Within vdW-DF2, YRuRhAs2 (space group No. 119) is found to have an E_form of -0.53 eV atom⁻¹.
Within PET-OMat-S (machine-learned potential), HfLi3CuZn (space group No. 160) is found to have an E_form of 0.06 eV atom⁻¹.
Within SevenNet-l3i5 (machine-learned potential), Pb2ZnSn3S6 (space group No. 12) is found to have an E_form of -0.47 eV atom⁻¹.
In experiments on Ni2SiO4 (Fd-3m), the formation enthalpy is -328 kcal/mol (spinel, 298 K). γ-nickel orthosilicate was studied in r2SCAN meta-GGA, where its E_form equals -1.96 eV atom⁻¹.
Within DFT-LDA, SrOsIrSe6 (space group P312) is found to have an E_form of -0.42 eV atom⁻¹.
Within HSE06 hybrid DFT, TiNbGe (space group No. 139) is found to have an E_form of -0.60 eV atom⁻¹.
ordered Ga0.4Al0.6P0.4Sb0.6 (space group No. 160) was studied in r2SCAN+SOC, where its E_form equals -0.34 eV atom⁻¹.
Within GGA-PBEsol, TaMoAsP (space group No. 44) is found to have an E_form of -0.66 eV atom⁻¹.
Within r2SCAN+D3(BJ), B2Se2ClF (space group No. 38) is found to have an E_form of -0.95 eV atom⁻¹.
Within optPBE-vdW, Sn3S3Se2Te (space group No. 156) is found to have an E_form of -0.34 eV atom⁻¹.
Within GGA-PBEsol, InAl5N4Sb2 (space group R3) is found to have an E_form of -0.48 eV atom⁻¹.
Within LAK, Zn3CoN (space group No. 123) (remark: doubtful: it includes the strain energy of another functional's geometry) is found to have an E_form of 0.34 eV atom⁻¹.
Within BLYP, Fe4Sn3 (space group No. 139) (remark: doubtful: it includes the strain energy of another functional's geometry) is found to have an E_form of 0.28 eV atom⁻¹.
BaCa2S3 (space group No. 164) was studied in vdW-DF-cx (remark: doubtful: it includes the strain energy of another functional's geometry), where its E_form equals -2.39 eV atom⁻¹.
In the lab, CuSbS2 (Pnma) shows a formation enthalpy of -126.9 kJ/mol (powder, 298 K, EMF with a Cu+ solid electrolyte). Within r2SCAN+D3(BJ), chalcostibite copper antimony disulfide (space group No. 62) (remark: doubtful: it includes the strain energy of another functional's geometry) is found to have an E_form of -0.38 eV atom⁻¹.
InGaAlPTe3 (space group No. 8) was studied in PBEsol+D3(BJ) (remark: doubtful: it includes the strain energy of another functional's geometry), where its E_form equals -0.22 eV atom⁻¹.
PbSn3S4 (space group Cmmm) was studied in SOGGA11, where its E_form equals -0.37 eV atom⁻¹.
Cs2CaSe2 (space group No. 72) was studied in r2SCAN meta-GGA, where its E_form equals -1.67 eV atom⁻¹.
Hf3MoRu2 (space group No. 123) was studied in DFT-LDA, where its E_form equals -0.53 eV atom⁻¹.
Within OFR2, KNa2Sb (space group No. 160) is found to have an E_form of -0.45 eV atom⁻¹.
Within HSE06 hybrid DFT, NbCu (space group No. 59) (remark: doubtful: it includes the strain energy of another functional's geometry) is found to have an E_form of 0.13 eV atom⁻¹.
Within BEEF-vdW, Ta2Ru3IrAl2 (space group No. 99) is found to have an E_form of -0.66 eV atom⁻¹.
MgSc2ZrN4 (space group I-42m) was studied in r2SCAN meta-GGA, where its E_form equals -1.64 eV atom⁻¹.
ordered MgAl1.5Ga0.5O4 (space group No. 166) was studied in HSE06 hybrid DFT, where its E_form equals -2.88 eV atom⁻¹.
Yb6LuScO2 (space group No. 225) was studied in GGA-PBEsol, where its E_form equals -1.07 eV atom⁻¹.
Within HSE06 hybrid DFT, Ta3Mo2Co (space group No. 123) is found to have an E_form of -0.07 eV atom⁻¹.
ordered GaP0.75As0.25 (space group No. 38) was studied in GGA-PBEsol, where its E_form equals -0.38 eV atom⁻¹.
Pd3AlGa2O6 (space group No. 12) was studied in r2SCAN meta-GGA, where its E_form equals -1.69 eV atom⁻¹.
Mg2YPd3 (space group No. 123) was studied in optB88-vdW, where its E_form equals -0.82 eV atom⁻¹.
Within GGA-PBEsol, Au2In (space group No. 227) is found to have an E_form of -0.06 eV atom⁻¹.
Experimentally, RuSi (phase not stated) has a formation enthalpy of -84.098 kJ/mol, or -0.43581 eV/atom. Within MACE-MPA-0 (machine-learned potential), RuSi (ruthenium monosilicide) (space group No. 71) is found to have an E_form of -0.55 eV atom⁻¹.
Pb2ScNbO6 (space group P4/mmm) was studied in r2SCAN meta-GGA, where its E_form equals -2.52 eV atom⁻¹.